Crystal & Symmetry & Case & Functional & Remark & Highest phonon wavenumber at q = 0 (without LO–TO splitting) [cm-1] & measured \\
\hline
LuTiNO2 & I212121 & - & PBEsol & without LO-TO splitting & 869 & - \\
Zr$_{3}$VN$_{4}$ & Pmm2 & - & SevenNet-0 (machine-learned potential) & without LO-TO splitting & 620 & - \\
CsIrS2 & R-3m & - & SevenNet-l3i5 (machine-learned potential) & without LO-TO splitting & 308 & - \\
TiSn & P6$_{3}$/mmc & - & r²SCAN & without LO-TO splitting & 261 & - \\
Se & P3$_{1}$21 & - & rev-vdW-DF2 & without LO-TO splitting & 197 & highest zone-centre phonon = 237 cm⁻¹ (trigonal, A1 mode, Raman scattering) \\
Ag$_{2}$Cu$_{2}$TiTe$_{4}$ & I$\bar{4}$2m & (001) plane strained biaxially by -1.5% & PET-MAD-S 1.6 (machine-learned potential) & without LO-TO splitting & 269 & - \\
AgCuZnSiTe$_{4}$ & I$\bar{4}$ & - & r²SCAN & without LO-TO splitting & 340 & - \\
orthorhombic YInO$_{3}$ & - & (010) plane strained biaxially by +1.6% & r2SCAN+D3(BJ) & without LO-TO splitting & 608 & unstrained YInO3 (P63cm): highest zone-centre phonon = 611 cm⁻¹ (powder, 295 K, Raman) \\